Calculated properties

AlVO4 (space group Cmm2)
functional: r²SCAN+U
heat of formation: -2.74 eV/atom

CaMgZn4Al4Ge4 (space group No. 164)
functional: DFT (r2SCAN)
magnetic moment: 0.00 μB/atom

MgCd2As2 (space group No. 73)
functional: DFT (r2SCAN)
average volume per atom: 25.1 Å^3/atom

Li3CuS8 (space group No. 7)
functional: DFT (r2SCAN)
calculated energy gap: 0.00 eV

Ni5Al6O14 (space group P2/m), temperature: 300
functional: DFT (r2SCAN)
four-phonon (4ph) share of scattering among the phonons responsible for heat transport at 300 K from the Peierls–Boltzmann equation in r2SCAN: 4.2 %
r2SCAN BTE mean free path Λ50 at 50% thermal conductivity accumulation at 300 K: 42.0 nm

InBi (space group No. 187)
functional: DFT (PBEsol)
average volume per atom: 31.4 Å^3/atom
experiment: InBi (P4/nmm): volume = 29.88 Å³/atom (diffraction)

Zn3NF3 (space group No. 221)
functional: DD-r²SCANH with spin-orbit coupling
calculated energy gap: 4.11 eV

Cu6Cr3RhMo4O24 (space group No. 148)
functional: r²SCAN, with HSE06's ε∞
max. Gamma-point phonon frequency (incl. LO/TO splitting): 764 cm⁻¹
greatest of the three principal refractive indices: 2.79

Sc2SeS (space group No. 187)
functional: DFT (r2SCAN)
mass density: 4.32 g/cc
E_hull (compound itself excluded from the hull): 92 meV/atom
energy of cohesion: 5.31 eV/atom
DOS(EF): 0.54 per eV per atom

NaAuS (space group No. 12), (110)-oriented surface
functional: DFT (r2SCAN)
E_surf: 0.17 J/m²

La2Ag2Ti3O10 (space group No. 139)
functional: hybrid DFT (HSE06)
calculated energy gap: 3.36 eV

GaAlN2 (space group No. 160)
functional: DFT (r2SCAN)
average volume per atom: 10.9 Å^3/atom

Ag2CuVO4 (space group No. 1)
functional: r²SCAN+rVV10
average volume per atom: 13.1 Å^3/atom

NiGaAlO4 (space group Imma)
functional: r²SCAN+U+rVV10, from the elastic constants
compressional wave speed in the polycrystal: 8.18 km s⁻¹
shear-wave speed in the polycrystal: 4.40 km s⁻¹
ΘD (elastic): 684 K

K6SrBi (space group No. 129), wavelength: 633, thickness: 10
functional: DFT (r2SCAN)
a*: 13
CIE b*: 0.0
CIELAB chroma C*ab: 13
planar-surface αs: 54 %
visible light transmittance of a film 10 nm thick: 83 %
spectral width of the hyperbolic region: 0.00 eV

Tl2ReTcS4 (space group No. 148)
functional: r²SCAN+rVV10
magnetic moment: 0.00 μB/atom

ZnGeN2 (space group I-42d), temperature: 300
functional: hybrid DFT (HSE06)
lattice thermal conductivity (LTC) along the highest-LTC direction, HSE06-BTE, 300 K: 70.60 W m⁻¹ K⁻¹
orientation-averaged phonon thermal conductivity at 300 K excluding phonon-isotope scattering (BTE with the HSE06 hybrid functional): 71.76 W m⁻¹ K⁻¹
four-phonon scattering fraction for heat-carrying phonons at 300 K (BTE, HSE06): 3.2 %
cutoff MFP giving half of the total lattice thermal conductivity at 300 K by the BTE with the HSE06 hybrid functional: 310.7 nm
lattice thermal conductivity along the a axis at 300 K from the Boltzmann transport equation with HSE06: 62.95 W m⁻¹ K⁻¹
lattice thermal conductivity κb at 300 K from HSE06 BTE calculations: 62.95 W m⁻¹ K⁻¹

Mg2N (space group No. 166), (0001)-oriented surface
functional: DFT (r2SCAN)
work function Φ: 3.56 eV

MgScZr2N4 (space group No. 119)
functional: r²SCAN, for the best-conducting or the mean polarisation
first plasmon energy Ep (best-conducting or mean polarisation): 1.83 eV

RuRh3Be16Al4 (space group P3m1)
functional: r²SCAN, Reuss's bound at 300 K
bulk modulus (Reuss bound) at 300 K calculated with r²SCAN: 164.8 GPa

LiZn5Sn5VN12 (space group No. 7)
functional: DFT (r2SCAN)
heat of formation: -0.23 eV/atom

CoHf2NbS6 (space group No. 148)
functional: DFT (r2SCAN)
modulus of elasticity in shear: 46 GPa
E: 112 GPa

NaErO2 (space group No. 166)
functional: DFT (r2SCAN)
remark: 4f levels left out
calculated energy gap: 5.01 eV

YCoC (space group No. 63), spin-restricted
functional: DFT (r2SCAN)
mass density: 6.02 g/cc
energy of cohesion: 5.68 eV/atom
DOS(EF): 0.569 per eV per atom

Sc7Hf2TaN10 (space group No. 10), (10-3)-oriented surface
functional: DFT (r2SCAN)
work function Φ: 2.04 eV

CaNiC (space group No. 131), (102)-oriented surface
functional: DFT (r2SCAN)
E_surf: 1.28 J/m²

TiCu3Al (space group No. 63)
functional: DFT (r2SCAN)
magnetic moment: 0.00 μB/atom

AgGe2Br5 (space group No. 12), (100)-oriented surface
functional: r²SCAN+rVV10
valence band maximum below the vacuum level: 6.30 eV

HgZn5Si6As12 (space group No. 82), gap: own, wavelength: 800, thickness: 500
functional: r²SCAN with independent particles and r²SCANh's gap
polarization-dependent absorption edge shift: 0.11 eV
α(800 nm): 0.00 per μm
theoretical maximum solar cell efficiency for a film 500 nm thick: 20.6 %
high-frequency dielectric constant ε∞ in the independent-particle approximation: 10.64

SnSbSe (space group No. 156)
functional: r²SCAN+rVV10
modulus of elasticity in shear: 23 GPa
E: 57 GPa

Pd3S (space group No. 63), (112)-oriented surface
functional: DFT (PBEsol)
work function Φ: 5.20 eV

InS (space group No. 71)
functional: hybrid DFT (HSE06)
calculated direct band gap: 2.25 eV
bandgap calculated with spin–orbit coupling (SOC): 2.14 eV
experiment: InS (Pnnm): smallest direct gap = 2.44 eV (single crystal, 300 K, optical measurements); InS (orthorhombic, Pnnm): band gap = 1.9 eV